Calculated properties

Experimentally, Sb2Se3 (orthorhombic, Pbnm setting, Pnma) has an ionisation energy of 5.13 eV ((100) face, XPS valence band edge and secondary electron cut-off). At the LDA level, a sheet of Sb2Se3 [Pnma] (1 layer) shows a VBM depth below vacuum of 5.43 eV.
As measured, SnO (P4/nmm) has an ionisation energy of 4.65 eV (film, p-type, measured in air, photoelectron spectroscopy in air). According to PBE+D3, a two-dimensional structure of α-tin(II) oxide [No. 129] (N = 4 layers) has a VBM depth below vacuum of 4.26 eV.
In experiments on HgTe (F-43m), the ionisation energy is 5.5 eV (photoelectric threshold). According to PW91, the (110) facet of mercury(II) telluride (HgTe) [No. 216] (11.5-Å-thick slab) has a VBM depth below vacuum of 4.77 eV.
At the r2SCAN level, the (11-20) surface of Ga2AlSb3 [P3m1] (4.3 Å film) shows a VBM depth below vacuum of 5.10 eV.
According to PBE0@PBE, the (11-20) facet of Al2AsP [No. 160] (9.9-Å-thick slab) has a VBM depth below vacuum of 6.28 eV.
At the r2SCAN level, the (010) facet of tantalum(V) oxide (Ta2O5) [No. 65] (6.5-Å-thick slab) shows a VBM depth below vacuum of 5.88 eV.
At the r²SCAN+D3(BJ) level, a sheet of InSbSeTe2 [R3m] (2 layers) (remark: doubtful) shows a VBM depth below vacuum of 5.38 eV.
At the PBEsol level, a neutral selenium vacancy (site 2 of 2) in a sheet of Ga6SSe3Te2 (36-site supercell) (remark: doubtful) shows a VBM depth below vacuum of 5.47 eV.
At the LDA level, a two-dimensional structure of portlandite CaH2O2 (N = 2 layers) shows a VBM depth below vacuum of 4.92 eV.
According to HSE06@PBE, the (10-10) facet of BaCP2 [No. 166] (6.0-Å-thick slab) has a VBM depth below vacuum of 3.75 eV.
At the rev-vdW-DF2 level, a sheet of HfSn3S8 [C2/m] (2 layers) shows a VBM depth below vacuum of 6.75 eV.
At the HSE06 level, a two-dimensional structure of GeSb2SeTe3 [No. 160] (N = 2 layers) (remark: doubtful: the k-points may have missed a band edge, or a crossing of bands) shows a VBM depth below vacuum of 5.37 eV.
At the PBE level, the (010) surface of HfTiO4 [P21/m] (5.5 Å film) shows a VBM depth below vacuum of 7.29 eV.
According to PBEsol, the (11-20) facet of AlIn2Sb3 [No. 156] (9.1-Å-thick slab) has a VBM depth below vacuum of 4.71 eV.
According to rev-vdW-DF2, a two-dimensional structure of GaIn3S4 [No. 8] (1L nanosheet) (remark: doubtful) has a VBM depth below vacuum of 6.60 eV.
According to revPBE, a two-dimensional structure of SeTeW (remark: doubtful) has a VBM depth below vacuum of 5.27 eV.
According to LAK, the (11-20) facet of PbSeSnTe [No. 160] (8.9-Å-thick slab) has a VBM depth below vacuum of 4.73 eV.
In experiments on the (110) surface of GaP (F-43m), the ionisation energy is 6.01 eV ((110) face). At the PBEsol level, the (110) facet of zinc-blende gallium monophosphide [No. 216] (15.6-Å-thick slab) shows a VBM depth below vacuum of 5.17 eV.
When CuInSe2 (I-42d) is measured, the ionisation energy is 5.65 eV (single crystal, (011) face, photoelectron spectroscopy). At the PBE level, the (110) surface of chalcopyrite CuInSe2 [I-42d] (8.3 Å film) shows a VBM depth below vacuum of 5.02 eV.
At the PBEsol level, the (100) surface of MgCu2O3 [Pmmn] (8.1 Å film) shows a VBM depth below vacuum of 4.66 eV.
According to PBEsol, the (100) facet of Al3In2P5 [No. 44] (8.0-Å-thick slab) has a VBM depth below vacuum of 5.60 eV.
At the PBE level, the (11-20) facet of CdPb3S4 [No. 166] (8.2-Å-thick slab) shows a VBM depth below vacuum of 4.82 eV.
According to LDA, a two-dimensional structure of SSeZr [No. 156] (1L nanosheet) (remark: doubtful) has a VBM depth below vacuum of 6.01 eV.
At the PBE+D3(BJ) level, the (11-20) facet of CuPt-type GaInP2 (4.0-Å-thick slab) shows a VBM depth below vacuum of 5.43 eV.
At the PBEsol level, a two-dimensional structure of MoSSe [No. 164] (N = 2 layers) shows a VBM depth below vacuum of 4.62 eV.
According to LDA, the (001) surface of diamond cubic Si [Fd-3m] (16.3 Å film, hydrogen-capped) has a VBM depth below vacuum of 4.98 eV.
At the PBEsol level, the (100) facet of Cd5S2Se2Te [No. 44] (8.6-Å-thick slab) shows a VBM depth below vacuum of 5.73 eV.
At the PBEsol+D3(BJ) level, a two-dimensional structure of cadmium dichloride (CdCl2) [No. 166] (N = 3 layers) shows a VBM depth below vacuum of 7.69 eV.
According to r²SCAN+rVV10, the (110) surface of SnGe [F-43m] (8.8 Å film, hydrogen-capped) has a VBM depth below vacuum of 4.69 eV.
At the HSE06 level, a two-dimensional structure of FeH4MnO4 [No. 10] (N = 2 layers) (remark: not the ground state) shows a VBM depth below vacuum of 2.84 eV.
According to PBE, the (11-20) facet of R8 germanium (hydrogen-terminated film, 7.4 Å thick) has a VBM depth below vacuum of 4.54 eV.
At the rSCAN level, a two-dimensional structure of Hf2S6Sn [No. 12] (1L nanosheet) shows a VBM depth below vacuum of 6.96 eV.